crystal & symmetry & system & method & remark & result & experiment \\
\hline
MoB$_{2}$S$_{4}$ & R3m, rhombohedral & (01$\bar{1}$8) facet & r2SCAN+rVV10 & may be polar & surface formation energy 0.9 J/m^2 & - \\
ScTi$_{2}$B$_{4}$C & R$\bar{3}$m, rhombohedral & (01$\bar{1}$8) facet & DFT (r2SCAN) & - & work function Φ 4.1 eV & - \\
CaSO$_{4}$ & Pmn2$_{1}$, orthorhombic & - & r2SCAN+rVV10 & - & mean atomic volume 13 Å³/atom & CaSO4 (Cmcm): volume 12.76 Å³/atom (diffraction) \\
LiInSe$_{2}$ & Pna2$_{1}$, orthorhombic & - & r2SCAN+rVV10 & - & mean atomic volume 26 Å³/atom & - \\